Simulation summary

PBEsol predicts that Ge4S2SeTe (space group P4/mmm) has a volume of 21.5 Å³/atom.
HISS gives Ni₇PtSn₈ (space group P3̄m1) (-0.75% [11̄00] uniaxial strain) a density of states within about 0.4 eV of the Fermi level of 0.323 states/eV per atom, an energy relative to the unstrained cell of 0.317 meV/atom and a uniaxial stress, positive in tension of -0.818 GPa.
PBEsol+DMFT predicts that WMoS4 (space group P-6m2) has a largest lasting moment of a d shell in the paramagnet of 0.000 μB and a largest instantaneous moment of a d shell of 1.726 μB.
PBEsol predicts that Ba₂SrI₆ (space group P6̄2m) (uniaxial [112̄0] strain of +1.6%, laterally clamped) has an energy relative to the unstrained cell of 1.163 meV/atom and a uniaxial stress, positive in tension of 0.634 GPa.
PBEsol+D3 gives CsAuTeSe₂ (space group C2/c) an energy of formation of -0.42 eV/atom.
PBE0 predicts that LaY₂Sc₃O₉ (space group Cm) (cell parameters taken from LaY₂Lu₃O₉) has a computed band gap of 5.46 eV.
PBEsol predicts that Nb₂Mo₂CN₃ (space group P3m1) (-1.2% [0001] uniaxial strain) has a density of states within about 0.2 eV of the Fermi level of 0.429 states/eV per atom, an energy relative to the unstrained cell of 3.029 meV/atom and a uniaxial stress, positive in tension of -7.312 GPa.
PET-OMat-S (machine-learned potential) gives Zr₁₂ScAl₅N₆ (space group P6̄2m) (remark: without LO-TO splitting) a top optical phonon of 510 cm-1.
r2SCAN predicts that BaAg₂MnTe₄ (space group I222) has a net moment of 0.47 μB/atom.
r2SCAN predicts that rocksaline MgMoN₂ has a computed smallest direct gap of 1.771 eV.
TASK gives FePTe (space group P21/c) a computed smallest direct gap of 1.248 eV.
As measured, unstrained FeAl (Pm-3m) has an ordered moment of 0 μB (for Fe). HSE06 gives B2 FeAl (-2% [110] uniaxial strain) (remark: doubtful: the cells may be in different spin or electronic states, so their differences needn't come from the stated change) a density of states within about 0.2 eV of the Fermi level of 0.167 states/eV per atom, a spin polarisation near the Fermi level of -9.33 % and a largest spin moment on one atom of 1.048 μB.
PBEsol gives CrHfCN (space group Imma) (remark: doubtful: it relaxed to a cell whose proportions differ from the given one's by over 8%) a density of states within about 0.4 eV of the Fermi level of 0.507 states/eV per atom, a spin polarisation near the Fermi level of 39.71 %, a largest spin moment on one atom of 1.761 μB and an energy relative to the I-4m2 order of -13.46 meV/atom.
r2SCAN0 gives C₇H₄BrNO (space group P2₁) a computed smallest direct gap of 4.476 eV.
OFR2 gives Rh₂Al₃ (space group Fddd) a density of states within about 0.2 eV of the Fermi level of 0.265 states/eV per atom.
r2SCAN+rVV10 gives HfTaSe₃Te (space group P3m1) a bulk modulus of 36 GPa.
r2SCAN gives V3Sb (space group Cmcm) a bulk modulus of 151 GPa.
PET-OMat-S (machine-learned potential) gives AgI3 (space group R-3m) an elastic constant C11 of 19.67 GPa, an elastic constant C12 of 12.15 GPa, an elastic constant C13 of 18.24 GPa, an elastic constant C33 of 82.92 GPa and an elastic constant C44 of 0.02 GPa.
SCAN+rVV10 predicts that MnFe₃Co₂Pt₄ (space group Pmm2) has a net moment of 1.87 μB/atom.
LDA gives MgCd2HgS4 (space group I-42m) (+1.6% uniaxial strain along [100]) a mean electron mass of 0.12 m_e.
optB88-vdW gives Al₃Se₄ (space group R3̄m) (cell parameters taken from In₃Se₄) a computed band gap of 0.00 eV.
HSE06 gives AgMnTiS4 (space group Imma) (-3% biaxial strain in the (001) plane) a largest spin moment on one atom of 3.942 μB.
EAM (force field) predicts that Co3Pd4Ni (space group Pmm2) (+1% uniaxial strain along [010], other dimensions held) has an energy relative to the unstrained cell of 0.986 meV/atom and a uniaxial stress, positive in tension of 2.385 GPa.
r2SCAN predicts that Nb₃Ag₂ (space group P6₃/mmc) has a density of states within about 0.2 eV of the Fermi level of 0.803 states/eV per atom.